Computed values

formula  symmetry  observed  method  bulk elastic modulus [GPa]
Ni₈Si  I4/mmm, No. 139  -  DFT-PBEsol  236
AlF₆LiSr (LiSAF)  -  -  DFT (r2SCAN)  66
I₂MgO₆  P3, No. 143  I2MgO6 (P21): bulk modulus 22.2 GPa (powder, high-pressure XRD)  r2SCAN+rVV10  42
Sc₃SiTe₂  C2/m, No. 12  -  r2SCAN+rVV10  72
zinc-blende InAs  F-43m  bulk modulus 60 GPa (zincblende)  DFT (r2SCAN)  57
MgRu₃V₂  P3̄m1, No. 164  -  DFT (r2SCAN)  229
LaMgSn2  I-42m  -  DFT (r2SCAN)  57
URhGe  Pnma  -  DFT (r2SCAN)  130